Crystal  Space group  System  measured  Method  Remark  Result
tetragonal ZrNi6Al  P4/mmm, No. 123  -1.5% equibiaxial strain in (110)  -  EAM (force field)  -  min. optical phonon freq. at Γ (imag. as negative) 116.6 1/cm
cubic InN  -  -  InN (F-43m): highest zone-centre phonon = 457 cm⁻¹ (film, Raman scattering)  r²SCAN  without LO-TO splitting  ω_max(Γ) 458 1/cm
cubic SrCu4In  F-43m, No. 216  -  -  SevenNet-0 (machine-learned potential)  without LO-TO splitting  ω_max(Γ) 216 1/cm
trigonal BTe  P-3m1, No. 164  -  -  rVV10  without LO-TO splitting  ω_max(Γ) 977 1/cm
tetragonal Li2ZnGeTe4  I-4, No. 82  -  -  PET-OMat-S (machine-learned potential)  -  compression modulus 26 GPa
orthorhombic Pt3SiGe  Cmcm, No. 63  -  -  PET-OMat-S (machine-learned potential)  -  compression modulus 177 GPa
FeGa2Te4  P-42m  -1.2% uniaxial strain along [001]  -  HISS  not the ground state  largest atomic spin magnetic moment 3.666 μ_B; E(ε) − E(0) 0.561 meV/atom; uniaxial stress (tension positive) -0.484 GPa
CdI2-type HfSe2  -  under uniaxial strain of +2% in the [0001] direction  unstrained HfSe2 (1T octahedral layered, P-3m1): band gap = 1.13 eV  rev-vdW-DF2  doubtful: two programs disagree under rev-vdW-DF2  calculated energy gap 0.43 eV
cubic BaLu2S4  Fd-3m, No. 227  -  -  GGA-PBEsol  -  m_e* 0.50 m_e
rock-salt NbC  Fm-3m  +1.8% shear strain between [110] and [001]  -  GGA-PBEsol  -  density of states within about 0.2 eV of the Fermi energy 0.360 states/eV per atom; mean carrier speed at the Fermi energy 8.124 10⁵ m/s; E(ε) − E(0) 1.824 meV/atom; shear stress 3.096 GPa
cubic ordered Ba0.5Sr0.5NbO3  Fm-3m, No. 225  at 7.5 GPa  -  HSE  without LO-TO splitting  ω_max(Γ) 782 1/cm
tetragonal Ti3FeAl4  P4/mmm, No. 123  -  -  AM05  -  calculated energy gap 0.00 eV
tetragonal TaCu3  P4/mmm, No. 123  -  -  EAM (force field)  doubtful  V/N 12.5 A^3/atom
Ga3AlN2P2  P3m1  -0.75% uniaxial strain along [11-20]  -  MS-PBEl  -  density of states within about 0.2 eV of the Fermi energy 0.075 states/eV per atom
monoclinic TlSeS  P21/c, No. 14  -  -  r²SCAN  -  m_e* 0.69 m_e
tetragonal BaMg2AgSi  I4mm, No. 107  -  -  GGA-PBEsol  -  density of states within about 0.2 eV of the Fermi energy 0.435 states/eV per atom; Voigt–Reuss–Hill shear modulus 27.98 GPa; E_Hill 70.40 GPa; C11 90.85 GPa; C12 19.51 GPa; C13 35.43 GPa
monoclinic WAlO4  C2/m, No. 12  +2% equibiaxial strain in (001)  -  GGA-PBEsol  without LO-TO splitting  ω_max(Γ) 854 1/cm
AlSb  F-43m  +0.75% shear strain between [110] and [001]  unstrained AlSb (F-43m): highest zone-centre phonon = 319 cm⁻¹ (infrared reststrahlen reflectivity)  GGA-PBEsol  without LO-TO splitting  ω_max(Γ) 313 1/cm
MgB2Se4  I4/m  -  -  r²SCAN  -  formation energy per atom -0.45 eV per atom
monoclinic ScGaSe2O6F2  Pm, No. 6  -  -  OFR2  -  calculated minimum direct band gap 3.734 eV
cubic TiMnRhSn  F-43m, No. 216  in the unit cell of TiMnRhGe  -  r²SCAN  -  mean nearest-neighbor separation 2.573 Å; average Sn-site bond length (8 nearest neighbors) 2.573 Å
monoclinic ordered InTe0.5Se0.5  Cm, No. 8  -  -  vdW-DF-C09  -  V/N 32.6 A^3/atom
tetragonal ordered Mg0.5Zn0.5O  P4/mmm, No. 123  under uniaxial strain of -1.5% in the [110] direction  -  GGA-PBEsol  -  V/N 9.5 A^3/atom
monoclinic NaSr2LaS4  P2/m, No. 10  -  -  r²SCAN  -  m_e* 0.52 m_e